{"formula": "cubic cadmium telluride", "xc": "PBE", "E_form [eV per atom]": -0.35, "experimental value": "formation enthalpy = -102.6 kJ/mol (298 K)"}
{"formula": "B2NP", "sg": "P3m1", "xc": "PET-OMat-S (machine-learned potential)", "E_form [eV per atom]": -0.28}
{"formula": "IrPtNi2Si4", "sg": "Pm", "xc": "BLYP", "E_form [eV per atom]": -0.42}
{"formula": "beta-germanium(IV) nitride", "sg": "P63/m", "xc": "LDA", "remark": "doubtful", "E_form [eV per atom]": -0.39, "experimental value": "Ge3N4 (phase not stated): formation enthalpy = -15.1 kcal/mol (298 K)"}
{"formula": "Cr2Ag10Al3", "sg": "Immm", "xc": "PBE", "E_form [eV per atom]": 0.08}
{"formula": "gamma-indium monoselenide", "sg": "R3m", "xc": "PBE+D3(BJ)", "E_form [eV per atom]": -0.48, "experimental value": "formation enthalpy = -118 kJ/mol (at 298 K)"}
{"formula": "GdNb3O9", "sg": "C2/m", "xc": "PBE+U", "E_form [eV per atom]": -3.22}
{"formula": "Hg3ZnS2Se2", "sg": "Cm", "xc": "LDA", "remark": "doubtful: it includes the strain energy of another functional's geometry", "E_form [eV per atom]": -0.34}